Crystal	Space group	Functional	Cell volume per atom [Å3/atom]	observed
NaAlO2	Pna21	PET-OMat-S (machine-learned potential)	12.7	-
cubic LaAlO3	Pm-3m	SevenNet-l3i5 (machine-learned potential)	11.1	volume 11.11 Å³/atom (diffraction)
Br6CdGe	R3, no. 146	r²SCAN+D3(BJ)	29.5	-
PdSi2Ti	P21/m, no. 11	PBE	15.2	-
ordered Sc0.5Ga0.5N	R-3m, no. 166	PBEsol	10.3	-
CoO2Sr	P3121, no. 152	rigid-ion Morse (force field)	15.6	-
cubic GeSe	-	r²SCAN+rVV10	21.7	GeSe (Pnma): volume 22.57 Å³/atom (diffraction)
As2CaMg2	C2/m, no. 12	PET-MAD-S 1.6 (machine-learned potential)	23.3	As2CaMg2 (P-3m1): volume 23.26 Å³/atom (diffraction)
CGeSi2	P-4m2, no. 115	GFN1-xTB (tight binding)	16.3	-
β-Li2SO4	P21/c	PBE	12.1	volume 11.70 Å³/atom (diffraction)
Ge2Si3Sn	Cm, no. 8	PBE	24.3	-
LuS6V	Pm, no. 6	vdW-DF-C09	18.8	-
ordered Zr0.25Ti0.75O2	I-42m, no. 121	rigid-ion Morse (force field)	11.3	-
HfSiO4	P2	PBEsol	16.5	HfSiO4 (I41/amd): volume 10.73 Å³/atom (diffraction)
ordered Hf0.5Zr0.5O2	P21, no. 4	MACE-MPA-0 (machine-learned potential)	12.0	-
zinc blende CdS	-	MACE-MPA-0 (machine-learned potential)	26.3	volume 24.81 Å³/atom (diffraction)